According to PBE, ordered CuCl0.2Br0.8 (I4/mmm) (remark: without LO-TO splitting) has a highest Γ-point phonon frequency of 176 cm⁻¹. At the PBEsol level, Al3PAs2 (P3m1) (+1.5% (0001) biaxial strain, out-of-plane dimension fixed) (remark: without LO-TO splitting) shows a highest Γ-point phonon frequency of 415 cm⁻¹. At the PBEsol level, TiCoAgAl (P4mm) (-2.4% equibiaxial strain in (001)) (remark: without LO-TO splitting) shows a highest Γ-point phonon frequency of 316 cm⁻¹. At the PBEsol level, ordered Ga0.5Al0.5Sb (R3m) (+2% equibiaxial strain in (0001)) (remark: without LO-TO splitting) shows a highest Γ-point phonon frequency of 312 cm⁻¹. According to r2SCAN, Mg2Bi (Fm-3m) (remark: without LO-TO splitting) has a highest Γ-point phonon frequency of 152 cm⁻¹. At the PBEsol level, LaSc2S4I (P4/mmm) (remark: without LO-TO splitting) shows a highest Γ-point phonon frequency of 315 cm⁻¹. According to PET-OMat-S+D3(BJ) (machine-learned potential), marcasite-type RuSb2 (Pnnm) (+2% (001) biaxial strain, out-of-plane dimension fixed) (remark: without LO-TO splitting) has a highest Γ-point phonon frequency of 227 cm⁻¹. According to MACE-MPA-0 (machine-learned potential), CaZnTi2O6 (P4/mmm) (remark: without LO-TO splitting) has a highest Γ-point phonon frequency of 778 cm⁻¹. In experiments on unstrained ZnTe (zinc blende, F-43m), the highest zone-centre phonon is 177 cm⁻¹ (single crystal, 300 K, off-resonance Raman). At the PBE level, ZnTe (F-43m) (-0.8% uniaxial strain along [001]) (remark: without LO-TO splitting) shows a highest Γ-point phonon frequency of 170 cm⁻¹. At the MACE-MPA-0 (machine-learned potential) level, InGa3AlNAs4 (Cm) (remark: without LO-TO splitting) shows a highest Γ-point phonon frequency of 466 cm⁻¹. According to PBE, HfZr2Zn (Fm-3m) (remark: without LO-TO splitting) has a highest Γ-point phonon frequency of 161 cm⁻¹. According to PET-OMat-S (machine-learned potential), CuMgS2 (P-4m2) (remark: without LO-TO splitting) has a highest Γ-point phonon frequency of 336 cm⁻¹. At the PET-OMat-S (machine-learned potential) level, Fe2PtNi (Pmmm) (remark: without LO-TO splitting) shows a highest Γ-point phonon frequency of 242 cm⁻¹. According to PBE, Ca3PI3 (Pm-3m) (remark: without LO-TO splitting) has a highest Γ-point phonon frequency of 186 cm⁻¹. According to PET-OMat-S (machine-learned potential), rock-salt YBi (Fm-3m) (remark: without LO-TO splitting) has a highest Γ-point phonon frequency of 132 cm⁻¹. At the PET-OMAD-S (machine-learned potential) level, Ti3WSi4 (Pmmm) (remark: without LO-TO splitting) shows a highest Γ-point phonon frequency of 417 cm⁻¹.